1. MoCu₂Ni in #123, lattice fixed to that of MoRu₂Ni: HSE12s lowest optical phonon at the zone centre (negative if imaginary) 148.3 cm⁻¹
2. Al2BPAs2 in P3m1: rev-vdW-DF2 mean electron mass 0.16 electron masses
3. BeMg₃SeS₃ in #8: PBEsol volume 21.1 Å³ per atom
4. ordered Sn₀.₁Si₀.₃Ge₀.₆ in #8, shear strain of +1.12% between the [010] and [100] directions: r2SCAN computed smallest direct gap 0.828 eV
5. Ba₂SrNa in #65: PBEsol (remark: doubtful: it relaxed to a cell whose proportions differ from the given one's by over 8%) volume 52.9 Å³ per atom
6. scheelite ScVO₄, -0.75% isotropic strain within the (001) plane: HSE06 computed band gap 4.00 eV [experiment: unstrained ScVO4 (I41/amd): optical gap 3.49 eV (77 K, lowest band of the luminescence excitation spectrum)]
7. SnHf₂SiO₈ in #12: LDA (remark: without LO-TO splitting) top optical phonon 826 cm⁻¹
8. NaAlS₂ in #166: PET-OMAD-S (machine-learned potential) (remark: without LO-TO splitting) top optical phonon 436 cm⁻¹
9. Ta₂NbW₃ in #65: PBEsol lowest optical phonon at the zone centre (negative if imaginary) 55.91 cm⁻¹, electron-phonon coupling constant λ 0.397, electrons' mean free path at 300 K 11.90 nm
10. Ir₈CoRu in #83: PBEsol+SOC (remark: doubtful: it includes the strain energy of another functional's geometry) energy of mixing from Ir4Co and Ir4Ru in the I4/m structure 4.303 meV/atom
11. AgPtCuAl in #47: vdW-DF-cx density of states within about 0.4 eV of the Fermi level 0.352 states/eV per atom
12. Ge₃S₃SeTe₂ in #157: r²SCAN+D3(BJ) energy of formation -0.10 eV per atom